Calculated properties

Calculations on Ba$_2$O$_4$V (I4/mmm) ((100) biaxial strain, ε = +1%) with r2SCAN yield a maximum local spin moment of 0.850 μ_B, a ΔE vs. the undeformed cell of 1.783 meV atom⁻¹ and a mean in-plane normal stress in the tension-positive convention of 1.871 GPa.
With SevenNet-0 (machine-learned potential), we obtain for O$_8$Sr$_3$Ta$_2$ (R$\bar{3}$m) a volume per atom of 16.3 A^3/atom.
Calculations on Ag$_3$NPd (Pm$\bar{3}$m) with HSE06 yield a lowest zone-centre optic mode frequency (negative when imaginary) of 92.07 cm⁻¹.
In experiments on NaAlI4 (Pnma), the volume is 41.29 Å³/atom (diffraction). With PBEsol, we obtain for NaAlI$_4$ (sodium tetraiodoaluminate) (I$\bar{4}$) a volume per atom of 45.3 A^3/atom.
With HSE06, we obtain for Cd4Zn3Se7 (R3m) (on the lattice of Cd4Zn3S7) a computed minimum direct band gap of 1.923 eV.
With HSE06, we obtain for AlMoNiW (F$\bar{4}$3m) (remark: doubtful: a missing or small moment may come from starting with too little spin, or none) an average DOS within approximately ±0.2 eV of the Fermi level of 0.629 states/eV per atom and a ⟨v$_F$⟩ of 3.902 10⁵ m/s.
With optB88-vdW, we obtain for RhTa$_5$ (Cmmm) a volume per atom of 17.4 A^3/atom.
With PET-OMAD-S (machine-learned potential), we obtain for Al$_2$Ga$_3$N$_2$P$_3$ (R3m) a G$_{Hill}$ of 53.13 GPa, an E$_{Hill}$ of 136.1 GPa, a C11 of 173.9 GPa, a C12 of 63.15 GPa, a C13 of 57.41 GPa and a C33 of 233.5 GPa.
With LDA, we obtain for Ga$_2$Ge$_2$O$_7$ (C2/m) an E$_f$ of -1.97 eV/atom.
Calculations on CNb$_2$Zn (P6$_3$/mmc) with PBEsol yield an average DOS within approximately ±0.2 eV of the Fermi level of 0.381 states/eV per atom.
Calculations on Al$_4$Ru$_5$Ti (P4/mmm) with PBEsol yield a K$_0$ of 222 GPa.
With vdW-DF-C09, we obtain for Ag$_2$BaGeSSe$_3$ (P1) (under uniaxial strain of -2% in the [100] direction) a computed minimum direct band gap of 0.771 eV.
Calculations on Li4IrO4 (C2/m) with PBEsol (remark: not the ground state) yield an E$_f$ of -1.42 eV/atom.
With PBEsol, we obtain for ordered GaP$_{0.6}$As$_{0.4}$ (Cm) (external pressure of 1 GPa) a volume per atom of 20.8 A^3/atom.
Calculations on Na6S2Se (I4/mmm) with mTASK yield a computed electronic band gap of 5.94 eV.
With PBEsol, we obtain for As$_2$Ga$_2$In$_2$NP (Pm) an E$_f$ of -0.16 eV/atom.
Calculations on Ag$_4$PdPtY$_6$ (I4/mmm) with LDA yield an average DOS within approximately ±0.4 eV of the Fermi level of 0.762 states/eV per atom.
With OFR2, we obtain for Bi$_2$S$_2$Te (C2/m) a computed electronic band gap of 1.23 eV.
With PBEsol, we obtain for BrClH$_2$O$_2$PbSr (Cm) a low-frequency dielectric constant of 13.9.
Calculations on ordered Sn$_{0.4}$Si$_{0.6}$ (Cm) with HSE06 yield an E$_f$ of 0.14 eV/atom.
Calculations on CuPd$_2$V (P4/mmm) with mBEEF yield an E$_f$ of -0.25 eV/atom.
With PBEsol, we obtain for BCRh$_6$Sm$_2$ (Fm$\bar{3}$m) an average DOS within approximately ±0.2 eV of the Fermi level of 2.202 states/eV per atom, a spin polarisation in the vicinity of the Fermi level of 79.06 % and a maximum local spin moment of 5.275 μ_B.
Calculations on GaRh$_4$Sc$_2$Zn (P4/mmm) with MS0 yield an average DOS within approximately ±0.2 eV of the Fermi level of 0.311 states/eV per atom.
Calculations on ordered Cs$_{0.5}$Rb$_{0.5}$NaTiO$_3$ (Amm2) (under uniaxial strain of +3.6% in the [100] direction) with HSE06+BSE yield a binding energy E$_{bind}$ of the lowest momentum-direct exciton of 1.517 eV, an energy of the lowest optically active exciton of 3.822 eV and a refractive index at 589 nm including excitonic effects of 1.971.
Calculations on AgLa$_2$Mg (Fm$\bar{3}$m) with PET-OMat-S (machine-learned potential) yield a volume per atom of 29.7 A^3/atom.
With PET-OMat-S (machine-learned potential), we obtain for Ca2LaAl9 (R-3m) a K$_0$ of 65 GPa.
With LDA, we obtain for InPd$_6$V (P4/mmm) an average DOS within approximately ±0.2 eV of the Fermi level of 0.605 states/eV per atom, a spin polarisation in the vicinity of the Fermi level of 33.55 % and a maximum local spin moment of 0.309 μ_B.
Calculations on Ca$_2$Ni$_2$Zn (Immm) ((100) biaxial strain, ε = -0.8%) with HSE06 yield a lowest zone-centre optic mode frequency (negative when imaginary) of 102.0 cm⁻¹.
With PET-OMAD-S+D3(BJ) (machine-learned potential), we obtain for CSe$_2$ (carbon diselenide) (Cmce) (remark: doubtful: it relaxed to a cell whose proportions differ from the given one's by over 8%) a lowest zone-centre optic mode frequency (negative when imaginary) of 36.61 cm⁻¹.
With r2SCAN, we obtain for MgHfAu2 (Fm-3m) (on the lattice of MgHfPd2) a mean NN distance of 2.804 Å and an average nearest-neighbor distance at the 8-coordinate Au site of 2.804 Å.
Calculations on As$_4$Se$_7$Sn (P$\bar{3}$m1) (in the unit cell of SnSb$_4$Se$_7$) with LDA yield an average DOS within approximately ±0.4 eV of the Fermi level of 0.312 states/eV per atom.
With PBEsol, we obtain for CuIn$_2$PtTi$_2$ (P$\bar{6}$m2) a volume per atom of 16.6 A^3/atom.